Calculated properties

vdW-DF run on magnesium zinc oxide (MgZn2O3) [Imm2], uniaxial [010] strain of -2% finished: theoretical smallest direct gap = 1.830 eV; vs experiment: MgZn2O3 (alloy, P63mc): band gap = 3.99 eV (film, optical transmission)
PBE run on magnesium mercury zinc telluride (MgHgZnTe3) [P3m1] finished: lattice constant a = 4.556 Å, lattice constant c = 11.20 Å, density = 5.551 g/cm³, mean distance to the nearest neighbour = 2.765 Å, shortest distance from Mg to its first shell of neighbours = 2.799 Å, longest distance from Mg to its first shell of neighbours = 2.815 Å
PBE run on barium titanium manganese oxide (Ba2TiMnO6) [P4/mmm] (remark: not the ground state) finished: lattice constant a = 4.006 Å, lattice constant c = 7.940 Å, density = 6.171 g/cm³, mean distance to the nearest neighbour = 2.142 Å
GFN1-xTB (tight binding) run on ordered InP0.6As0.4 [R3m] finished: elastic constant C44 = 17.04 GPa
MACE-MPA-0 (machine-learned potential) run on Mg2GeSnN4 [Pc], (001) in-plane biaxial strain of +1% finished: energy relative to the unstrained cell = 1.869 meV/atom, mean in-plane stress, positive in tension = 2.240 GPa
PBEsol run on BaSrFeBiO6 [F-43m], (001) in-plane biaxial strain of +2.4% (remark: not the ground state) finished: volume = 14 Å³/atom
PBEsol run on GaAlO3 [Cm], +1.5% biaxial strain in the (001) plane finished: lattice constant a = 12.25 Å, lattice constant b = 3.027 Å, lattice constant c = 5.679 Å, density = 4.704 g/cm³, mean distance to the nearest neighbour = 1.834 Å, shortest distance from O to its first shell of neighbours = 1.777 Å
SCAN run on lanthanum zirconate (La2Zr2O7) [Fd-3m] finished: mean electron effective mass = 1.05 m_e
LDA run on SeMoO6 [P4/mmm], at 7.5 GPa finished: volume = 13 Å³/atom
LDA run on RbCuAlN2 [P-4m2] finished: net magnetic moment = 0.0 μB/atom
PBE run on ordered Au3Sn0.5Ge0.5 [Pmm2] finished: volume = 19 Å³/atom
PBE run on palladium nickel germanide (PdNi3Ge4) [Pm], uniaxial [100] strain of -0.8% finished: lattice constant a = 5.462 Å, lattice constant b = 3.530 Å, lattice constant c = 5.993 Å, density = 8.233 g/cm³, mean distance to the nearest neighbour = 2.394 Å, shortest distance from Ni to its first shell of neighbours = 2.330 Å
PBE run on indium niobium sulfide (InNbS4) [Cmmm], under an applied pressure of 4 GPa finished: lattice constant a = 8.316 Å, lattice constant b = 8.694 Å, lattice constant c = 3.607 Å, density = 4.279 g/cm³, mean distance to the nearest neighbour = 2.441 Å, shortest distance from In to its first shell of neighbours = 2.504 Å
TPSS run on cadmium hafnium tin oxide (Cd4HfSnO8) [P2/m], under an applied pressure of 2.5 GPa finished: mean electron effective mass = 0.19 m_e
PET-OMat-S (machine-learned potential) run on WMoN3F3 [Cm], (100) in-plane biaxial strain of +2.4% finished: volume = 17 Å³/atom
optB88-vdW run on antiperovskite Y3InC, (110) in-plane biaxial strain of +2.4% finished: lowest optical phonon at the zone centre (negative if imaginary) = 82.48 cm⁻¹
WC run on iron arsenide (FeAs) [P63/mmc], initialized in the P63/mmc phase finished: net magnetic moment = 0.5 μB/atom
PBE+D3(BJ) run on zinc-blende BeSe [F-43m], -3.6% uniaxial strain along [111] finished: lowest optical phonon at the zone centre (negative if imaginary) = 527.1 cm⁻¹, mean electronic relative permittivity = 6.110, long-wavelength refractive index (mean over directions) = 2.472, birefringence (extraordinary less ordinary index) = -0.027; vs experiment: unstrained BeSe (F-43m): electronic permittivity = 6.1
PBE run on HgBaBi intermetallic [P-6m2] finished: volume = 36 Å³/atom
RPBE run on molybdenum antimonide (Mo3Sb2) [R-3m], under an applied pressure of 9 GPa finished: density of states within about 0.2 eV of the Fermi level = 0.760 states/eV per atom
PBEsol run on ordered Mg0.5Cd0.5Te [P3m1] finished: lattice constant a = 4.576 Å, lattice constant c = 7.463 Å, density = 4.810 g/cm³, mean distance to the nearest neighbour = 2.796 Å, shortest distance from Mg to its first shell of neighbours = 2.786 Å, longest distance from Mg to its first shell of neighbours = 2.798 Å
PBE run on erbium cobalt boride (ErCo12B6) [R-3m] finished: lattice constant a = 9.370 Å, lattice constant c = 7.385 Å; vs experiment: a = 9.438, c = 7.431 Å (SrNi12B6 type, 298 K)
PBE+rVV10L run on MoSSe, sheet (remark: doubtful) finished: electron affinity = 3.7 eV
CHGNet 0.3.0 (machine-learned potential) run on Ni3AgAl4 [Cmmm], +0.75% biaxial strain in the (001) plane finished: energy relative to the unstrained cell = 0.518 meV/atom, mean in-plane stress, positive in tension = 0.733 GPa